In experiments on O2Si (amorphous), the ionisation energy is 9.4 eV. GGA-PBE gives a (110) slab of orthorhombic tridymite (O2Si) (C222_1, #20) (thickness t = 13.2 Å) an ionization potential of 6.51 eV. PET-OMat-S (machine-learned potential) predicts that Cl6CsGaK2 (Fm-3m, #225) has a formation energy of -1.70 eV per atom. GGA-PBEsol gives AuNa2 (I4/mcm, #140) (remark: doubtful: it includes the strain energy of another functional's geometry) a formation energy of -0.21 eV per atom. GGA-PBE predicts that a (001) film of NiAl2 (about 12 Å thick ({001} on the underlying tetragonal axes), with Sn for the outermost Al) (remark: doubtful) has a density of states within about 0.2 eV of the Fermi level of 0.315 states/eV per atom. SCAN predicts that the Mo4Ta(0001) surface (R-3m, #166) (thickness t = 18.2 Å) has a density of states within about 0.2 eV of the Fermi level of 0.615 states/eV per atom. Experiment gives bulk Zr0.5Ti0.5O2 (alloy, Pbcn) a band gap of 3.65 eV (diffuse reflectance at room temperature). HSE predicts that the ordered Zr0.5Ti0.5O2(001) surface (P2/c, #13) (thickness t = 12.7 Å) has a calculated band gap of 3.81 eV. r²SCAN gives AlGa4In3Sb8 (Cm, #8) (remark: doubtful: it includes the strain energy of another functional's geometry) a formation energy of -0.20 eV per atom. RPBE gives a N_{O} center (site 2 of 2) in ordered Ge0.5Si0.5O2 (C222_1, #20) (on 1 of 16 sublattice sites) a calculated widest gap near the Fermi level of 2.703 eV and a calculated gap between filled and empty levels of 1.163 eV. GGA-PBEsol predicts that AlGa2InO6 (R3, #146) has a formation energy of -2.11 eV per atom. revPBE predicts that the beta-Co(001) surface (thickness t = 8.7 Å) has a net magnetic moment of 1.72 μB per atom. PET-OMat-S (machine-learned potential) predicts that the tetragonal AuBr3Cs(100) surface (thickness t = 7.9 Å) has a surface energy of 0.06 J/m². r²SCAN+D3(BJ)-ATM predicts that S4Se2Sn3 (P-1, #2) has a calculated smallest direct gap of 1.379 eV. GGA-PBEsol predicts that HfO6RuSr2 (I4/m, #87) has a lattice constant a of 5.615 Å and a lattice constant c of 8.040 Å. PET-MAD-S 1.6 (machine-learned potential) predicts that the ordered KCl0.6Br0.4(100) surface (C2/m, #12) (thickness t = 13.3 Å) has a surface energy of 0.37 J/m². GGA-PBE predicts that the COTi2(11-20) surface (R-3m, #166) (thickness t = 9.0 Å) (remark: doubtful: it includes the strain energy of another functional's geometry) has a surface energy of 2.55 J/m². GGA-PBEsol predicts that Al2N2Sc3Ta3 (Amm2, #38) has a volume of 15.4 Å³ per atom.